First-principles data

We ran the Hubbard-I limit (on PBEsol, with multiplets scaled to measurement) on Ba₂EuO₃ (barium europium oxide) (Cmcm) and found that its f-ion valence in the Hubbard-I approximation is 2.

We ran the Hubbard-I limit (on PBEsol, with multiplets scaled to measurement) on BaEuAl₄O₈ (barium europium aluminum oxide) (P3̄1m) and found that its f-ion valence in the Hubbard-I approximation is 2.

When intermetallic SmInSn₂ (P4/mmm) is calculated with the Hubbard-I limit (on PBEsol, with multiplets scaled to measurement), the f-ion valence in the Hubbard-I approximation is 3 and the energy cost of promoting an electron from the occupied bands into the f states within Hubbard-I is 0.7 eV.

When A-type Pr₂O₃ (P3̄m1) is calculated with the Hubbard-I limit (on PBEsol, with multiplets scaled to measurement), the f-ion valence in the Hubbard-I approximation is 3 and the energy cost of promoting an electron from the occupied bands into the f states within Hubbard-I is 5.7 eV.

When URu₂Si₂ (uranium ruthenium silicide) (I4/mmm) is calculated with the Hubbard-I limit (on PBEsol, with multiplets scaled as the lanthanides' are), the f-ion valence in the Hubbard-I approximation is 4 and the energy cost of promoting an electron from the occupied bands into the f states within Hubbard-I is 0.6 eV.

We ran the Hubbard-I limit (on PBEsol, with multiplets scaled as the lanthanides' are) on U3NiRu2Al3 (P-62m) and found that its f-ion valence in the Hubbard-I approximation is 4 and its energy cost of promoting an electron from the occupied bands into the f states within Hubbard-I is 0.7 eV.

We ran the Hubbard-I limit (on PBEsol, with multiplets scaled to measurement) on intermetallic LiNdPb₆ (Fm3̄m) and found that its f-ion valence in the Hubbard-I approximation is 3 and its energy cost of promoting an electron from the occupied bands into the f states within Hubbard-I is 1.5 eV.

We ran the Hubbard-I limit (on PBEsol, with multiplets scaled to measurement) on intermetallic LiPrPtSn (F4̄3m) and found that its f-ion valence in the Hubbard-I approximation is 3 and its energy cost of promoting an electron from the occupied bands into the f states within Hubbard-I is 3.1 eV.

We ran the Hubbard-I limit (on PBEsol, with multiplets scaled to measurement) on EuZr4S5 (P-6m2) and found that its f-ion valence in the Hubbard-I approximation is 2.

When YbNiSn (Pnma) is calculated with the Hubbard-I limit (on PBEsol, with multiplets scaled to measurement), the f-ion valence in the Hubbard-I approximation is 3 and the energy cost of promoting an electron from the occupied bands into the f states within Hubbard-I is 0.3 eV.

When intermetallic Th₃U₂Pd₂Pt₁₃ (P4/mmm) is calculated with the Hubbard-I limit (on PBEsol, with multiplets scaled as the lanthanides' are), the f-ion valence in the Hubbard-I approximation is 4 and the energy cost of promoting an electron from the occupied bands into the f states within Hubbard-I is 0.3 eV.

When La₄NpN₅ (lanthanum neptunium nitride) (I4/mmm) is calculated with the Hubbard-I limit (on PBEsol, with multiplets scaled as the lanthanides' are), the f-ion valence in the Hubbard-I approximation is 4 and the energy cost of promoting an electron from the occupied bands into the f states within Hubbard-I is 0.3 eV.